* WNi7 (space group P-6m2): HSE06 (remark: doubtful: a missing or small moment may come from starting with too little spin, or none) bulk modulus B0 240 GPa
* TiRuIr2 (space group P4/mmm): HSE06 theoretical energy gap 0.0 eV
* FeCoNi2 (space group Imm2): PBEsol formation enthalpy 0.0 eV atom⁻¹
* Li2CdTe2 (space group P2_1/m): PBEsol (remark: doubtful) reciprocal of the direction-averaged inverse hole effective mass 0.352 m_0
* Li2CdSiS2Se2 (space group Pc): HSE06 theoretical energy gap 3.1 eV
* Hf2NbSe2Te4 (space group P3m1), +3% biaxial strain in the (0001) plane: r²SCAN+D3(BJ) lattice parameter a 3.900 Å, lattice parameter c 19.53 Å, ρ 7.217 g/cm3, nearest-neighbor distance averaged over all atoms 2.800 Å, shortest Hf–neighbor distance in the first coordination shell 2.698 Å, longest Hf bond length in the first coordination shell 2.865 Å
* C5FeO5 (space group C2/c), at 3 GPa: r²SCAN+D3(BJ) volume strain εV -14.65 %
* BeCu2GeS4 (space group Aem2): r²SCAN+D3(BJ) (remark: doubtful: it includes the strain energy of another functional's geometry) total energy with respect to the I-4-ordered phase 15.80 meV per atom
* C26H16O2 (space group P2_1/c), at 1 GPa: r²SCAN+D4 atomic volume 9 Å3/atom [experiment: C26H16O2 (P21/c) at ambient pressure: volume 10.26 Å³/atom (296 K, diffraction)]
* TiRu4Ge3 (space group I4/mmm): r2SCAN density of states N(E) averaged over approximately EF ± 0.2 eV 0.124 states/eV per atom, Hill shear modulus 74.69 GPa, VRH Young's modulus 202.9 GPa, C11 363.9 GPa, C12 206.1 GPa, C13 146.3 GPa
* RbKH2S2O6 (space group P1), ε_[001] = +3%, uniaxial: HSE06 lattice parameter a 4.994 Å, lattice parameter b 5.842 Å, lattice parameter c 6.910 Å, ρ 2.600 g/cm3, nearest-neighbor distance averaged over all atoms 1.547 Å, shortest S–neighbor distance in the first coordination shell 1.478 Å
* ordered Zr0.75Ti0.25O2 (space group I-42m), (001) in-plane biaxial strain of +0.8%: PET-MAD-S 1.6 (machine-learned potential) atomic volume 11 Å3/atom